Calculated properties

According to DFT-LDA, HfZr2TiSi4 (space group Pmm2) (at 12 GPa) has a longest Ti bond length in the first coordination shell of 2.834 angstrom and a volumetric change of -8.828 %.
At the DFT (PBEsol) level, K2NiF4-type dicalcium silicate (-1% equibiaxial strain in (110)) shows an ε_⊥ (normal to the (110) plane) of 0.489 %.
At the r2SCAN+D3(BJ) level, tungsten triselenide (space group P4/ncc) shows a hole effective mass (harmonic mean over directions) of 1.423 m0.
According to PBE+U, KNa3Mn4F12 (space group Pm) has a formation energy of -3.0 eV atom⁻¹.
At the SevenNet-0 (machine-learned potential) level, ScPb2TaO6 (space group Pmm2) (-3% strain along [100], no Poisson relaxation) shows an E_strain of 10.42 meV atom⁻¹ and a σ (uniaxial, tension positive) of -8.031 GPa.
According to vdW-DF, Mg6CdZnO8 (space group C2/m) has a conduction-band effective mass of 0.33 m0.
According to DFT (PBE), PdAg3Au2Sn2 (space group Pm) (+1% equibiaxial strain in (010)) has a longest Ag bond length in the first coordination shell of 3.112 angstrom and an ε_⊥ (normal to the (010) plane) of -1.188 %.
At the MACE-MPA-0 (machine-learned potential) level, strontium titanate (space group R3m) shows an average volume per atom of 12 Å³ per atom. When SrTiO3 (Pm-3m) is measured, the volume is 11.91 Å³/atom (diffraction).
According to r2SCAN meta-GGA, alpha-quartz silica (under 6 GPa pressure) has a theoretical minimum direct band gap of 7.228 eV. When SiO2 (P42/mnm) at ambient pressure is measured, the optical gap is 8.75 eV (single crystal, 290 K, optical absorption threshold).
At the DFT (PBEsol) level, HfZrO4 (space group C2/m) shows a theoretical minimum direct band gap of 3.624 eV.
According to DFT (PBE), CdHgZn2Te4 (space group Cm) (under uniaxial strain of +3% in the [010] direction) (remark: doubtful: the gap is so narrow that the bands may be inverted) has a hole effective mass (harmonic mean over directions) of 0.078 m0.
At the GW (G0W0@PBE) level, Ga2AlAs3 (space group Imm2) (+1.6% equibiaxial strain in (001)) shows a theoretical VBM–CBM gap of 1.4 eV.